At the DFT (LDA) level, TaNbP2 (Pmm2) shows a ΔH_f of -1.07 eV per atom. At the DFT (PBE) level, Ga2TeS (P4/mmm) shows a ΔH_f of -0.04 eV per atom. At the rVV10 level, PdPtTe4O10 (P-1) (remark: doubtful) shows a m_h* (harmonic average over directions) of 2.396 m_e. At the DFT (r2SCAN) level, galena (PbS) (Fm-3m) (+2.4% uniaxial strain along [001], other dimensions held) shows a m_h* (harmonic average over directions) of 0.154 m_e, an E_strained − E_unstrained of 5.729 meV atom⁻¹ and a uniaxial stress (tension positive) of 2.872 GPa. In experiments on unstrained PbS (Fm-3m), the hole mass is 0.1 m_e. At the DFT (PBE) level, HfAuTeSe (R3m) (pressure: 8 GPa) shows a cell volume per atom of 21.8 A^3/atom. At the DFT (PBEsol) level, MnCoPd3Ni3 (P-4m2) (+1.5% (100) biaxial strain) shows a c lattice constant of 7.544 angstrom, a crystallographic density D_x of 10.10 g/cm^3, an average nearest-neighbor distance ⟨d_NN⟩ of 2.574 angstrom, a distance from manganese to the closest atom in its first coordination shell of 2.578 angstrom, a first-shell Mn bond distance (max.) of 2.628 angstrom and a strain perpendicular to the (100) plane of -1.993 %. At the DFT (LDA) level, Li2HfO3 (C2/m) (+1% biaxial strain in the (001) plane) shows a minimum optical phonon frequency ω_min at the Γ point (imaginary modes negative) of 219.1 cm^-1, an average ε_∞ of 3.791 and a mean long-wavelength refractive index of 1.947. At the DFT (PBEsol) level, MgPb3 (Pm-3m) shows a crystallographic density D_x of 9.594 g/cm^3, an average nearest-neighbor distance ⟨d_NN⟩ of 3.406 angstrom, a lattice parameter along the a axis of 4.817 angstrom and an average distance from the Pb site to its 12 nearest neighbors of 3.406 angstrom. According to DFT (PBE), MnZnTiO4 (Imma) (+0.75% uniaxial strain along [001]) has a magnetic moment of 0.70 μ_B/atom. At the r2SCAN+D3(BJ)-ATM level, Ba3ZrTi2O9 (Amm2) (-1% (001) biaxial strain) shows a cell volume per atom of 13.2 A^3/atom. At the rev-vdW-DF2 level, Ti4S3Se5 (P3m1) shows a DOS near E_F (about ±0.4 eV) of 0.302 states/eV per atom. At the rev-vdW-DF2 level, a free-standing 2D crystal of Ge2SeTe shows a m_h* (harmonic average over directions) of 0.117 m_e. At the DFT (r2SCAN) level, MgTaNbO6 (P-421m) (+3% (100) biaxial strain) (remark: doubtful: the k-points may have missed a band edge, or a crossing of bands) shows a CBM effective mass of 1.71 m_e. According to DFT (PBEsol), LuTaO4 (P-421m) has an energy relative to the Cmmm ordering of -47.13 meV atom⁻¹. At the DFT (PBE) level, GeScInTe4 (Cccm) shows a cell volume per atom of 30.4 A^3/atom. According to DFT (PBE), VCrSe2 (C2/m) (uniaxial strain ∥ [010]: -2.4%) has a DOS near E_F (about ±0.4 eV) of 0.658 states/eV per atom, a largest single-site spin moment (m_max) of 3.403 μ_B, an E_strained − E_unstrained of 3.129 meV atom⁻¹ and a uniaxial stress (tension positive) of -2.087 GPa. According to DFT (PBEsol), Pb7SeTe6 (C2/m) (+0.8% (001) biaxial strain) has an E_strained − E_unstrained of 0.977 meV atom⁻¹ and an average in-plane stress (tensile positive) of 0.602 GPa. At the optB88-vdW level, Au2In (Amm2) shows a computed bandgap of 0.00 eV. According to SevenNet-l3i5 (machine-learned potential), TiNbCSi (R3m) has a stiffness matrix element C44 of 79.34 GPa, an isotropic Poisson ratio (VRH) of 0.309, a longitudinal acoustic velocity (polycrystalline average) of 6.695 km s⁻¹, a transverse wave speed c_T in a polycrystalline solid of 3.521 km s⁻¹ and a Debye temperature (elastic) of 491.9 K. At the DFT (r2SCAN) level, Y2Sc3Al2InN8 (Pmm2) shows a first-shell Y bond distance (max.) of 2.480 angstrom. At the DFT (PBEsol) level, SnSiO4 (Pmmm) (pressure: 20 GPa) shows a cell volume per atom of 9.4 A^3/atom. According to PBE+U, cuprite (Cu2O) has a minimum optical phonon frequency ω_min at the Γ point (imaginary modes negative) of 57.79 cm^-1. According to PBE+D3(BJ), In3TeSeS (Cm) (+2% (100) biaxial strain, out-of-plane dimension fixed) has a m_h* (harmonic average over directions) of 0.219 m_e, an E_strained − E_unstrained of 4.052 meV atom⁻¹ and an average in-plane stress (tensile positive) of 0.999 GPa. At the rev-vdW-DF2 level, 2H-MoTe2 (-2% (0001) biaxial strain) shows a cell volume per atom of 24.6 A^3/atom. Experiment gives unstrained MoTe2 (P63/mmc) a volume of 24.96 Å³/atom (diffraction). According to hybrid DFT (HSE06), ZrTiO4 (Cmmm) has a computed direct band gap of 3.798 eV. Measurements on ZrTiO4 (alloy, Pbcn) find a band gap of 3.65 eV (diffuse reflectance at room temperature). At the PBE0@PBE level, Al3PAs2 (Cc) shows a computed bandgap of 2.77 eV. According to DFT (PBE), TaWSe4 (P-6m2) has a DOS near E_F (about ±0.2 eV) of 0.430 states/eV per atom. According to rev-vdW-DF2, Sr2Pb2O3S (Fmm2) (+0.8% (001) biaxial strain) has a first-shell S bond distance (max.) of 2.876 angstrom and a strain perpendicular to the (001) plane of -1.118 %. At the DFT (PBE) level, a sheet of BSb (-1% biaxial strain in its plane) shows an ionization potential of 4.56 eV. According to r2SCAN+rVV10, B2 PtAl has a DOS near E_F (about ±0.2 eV) of 0.315 states/eV per atom and an average Fermi velocity of 9.916 10⁵ m/s. At the GW (G0W0 from PBEsol) level, PbSnS2 (Cm) (remark: doubtful: the step to a band edge, which was taken from another method's bands, may not hold here) shows a computed bandgap of 0.20 eV. Experimentally, PbSnS2 (Pnma) has an optical gap of 1.05 eV. At the DFT (LDA) level, a sheet of ZnBi2Te4 (+1.2% biaxial strain in its plane) shows a computed direct band gap of 0.958 eV.